rock-salt ZnS (space group Fm-3m) (-2.4% biaxial strain in the (001) plane, other dimensions held) was studied in HSE06 (remark: doubtful), where its calculated minimum direct band gap equals 3.497 eV. Measurements on unstrained ZnS (zincblende, F-43m) find a band gap of 3.66 eV (300 K, direct).
ordered MgS0.125Se0.875 (space group No. 156) (-4.5% biaxial strain in the (0001) plane) was studied in vdW-DF-C09, where its calculated minimum direct band gap equals 2.683 eV.
Within HSE06+D3, C6 N6 O3 (space group No. 4) (at 2 GPa) is found to have a calculated minimum direct band gap of 4.000 eV.
Within SCAN0, As3 Cs1 Hg2 Mg2 (space group No. 47) is found to have a calculated minimum direct band gap of 1.217 eV.
LiAgPb2Te2F2 (space group P-4m2) was studied in HSE06, where its calculated minimum direct band gap equals 1.956 eV.
Pb2 S1 Te3 Zn2 (space group No. 160) was studied in HSE06, where its calculated minimum direct band gap equals 1.499 eV.
Within HSE06, Nb1 O7 Y3 (space group No. 62) (on the lattice of La3NbO7) is found to have a calculated minimum direct band gap of 4.378 eV.
Ca1 F2 (space group No. 194) (at 12 GPa) was studied in DD-RSH-CAM, where its calculated minimum direct band gap equals 12.31 eV. Experiment gives Ca1 F2 (fluorite, Fm-3m) at ambient pressure a smallest direct gap of 11.7 eV (single crystal, Γ15-Γ1 interband transition, above exciton peak, reflection spectra).
F3 H3 Mo1 (space group No. 160) (at 8 GPa) was studied in HSE06+D3, where its calculated minimum direct band gap equals 4.786 eV and its directionally averaged hole effective mass (harmonic mean) equals 1.527 m0.
Within rVV10, Cl4 H2 Sn2 (space group No. 14) (at 0.5 GPa) is found to have a calculated minimum direct band gap of 2.735 eV.
Within rVV10, F2 Ge1 H2 (space group No. 12) is found to have a calculated minimum direct band gap of 3.711 eV.
Within HSE12, C8H18N2O4 (space group No. 12) (at 1.5 GPa) is found to have a calculated minimum direct band gap of 7.222 eV.
Within PBEsol+D3(BJ), Cs2PbTe2 (space group Ibam) (+2.4% biaxial strain in the (001) plane) is found to have a calculated minimum direct band gap of 1.643 eV.
Bi2 Ge2 Te5 (space group No. 8) (-0.8% biaxial strain in the (100) plane) was studied in HSE06, where its calculated minimum direct band gap equals 0.613 eV, its strain energy Es equals 1.265 meV/atom and its average of the two in-plane principal stresses (tension taken as positive) equals -0.730 GPa.
Within rVV10, C8H6Se2 (space group No. 14) (at 4 GPa) is found to have a calculated minimum direct band gap of 2.154 eV.
MgGeO3 (space group P21/m) (+1.5% uniaxial strain along [010]) was studied in HSE06+D3, where its calculated minimum direct band gap equals 5.242 eV, its directionally averaged hole effective mass (harmonic mean) equals 2.821 m0, its strain energy Es equals 2.440 meV/atom and its longitudinal stress in uniaxial tension (+) or compression (−) equals 4.372 GPa. In the lab, unstrained MgGeO3 (Pbca) shows an optical gap of 5.68 eV (polycrystal, 295 K, diffuse reflectance).